DFT results

formula & space group & system & method & remark & result & observed \\
\hline
ordered Mg$_{0.25}$Zn$_{0.75}$O & Cm & - & HSE06@PBE & - & calculated energy band gap 3.1 eV & Mg0.25Zn0.75O (alloy, P63mc): band gap = 3.83 eV (film, optical absorption) \\
BiSb$_{3}$STe$_{5}$ & Cm & - & PBE+D3(BJ) & - & E$_{f}$ -0.1 eV atom⁻¹ & - \\
β-NaFeO2-type ZnGeN$_{2}$ & - & - & PET-OMAD-S (machine-learned potential) & - & atomic volume 11 Å³ per atom & volume = 11.40 Å³/atom (diffraction) \\
Cu$_{3}$AuOS (11$\bar{2}$0) & R3m & thickness t = 9.8 Å & optB88-vdW & doubtful: it includes the strain energy of another functional's geometry & specific surface energy 0.6 J m⁻² & - \\
intermetallic Ni$_{2}$Cu$_{3}$ (100) & C2/m & thickness t = 10.8 Å & SevenNet-l3i5 (machine-learned potential) & - & specific surface energy 1.9 J m⁻² & - \\
rubidium silver hafnium telluride RbAgHfTe$_{3}$ & P2$_{1}$/m & (010) facet, thickness t = 4.2 Å & PET-MAD-S 1.6 (machine-learned potential) & - & specific surface energy 0.2 J m⁻² & - \\
ordered In$_{0.5}$Al$_{0.5}$Sb & R3m & neutral vacancy on the Al sublattice (V$_\text{Al}$), supercell of 28 atoms & HSE & - & largest local spin magnetic moment μ$_{spin}$ 0.061 μB & - \\
rock-salt SrO (001) & Fm$\bar{3}$m & thickness t = 15.4 Å & r²SCAN & - & valence band maximum below the vacuum level 3.7 eV & - \\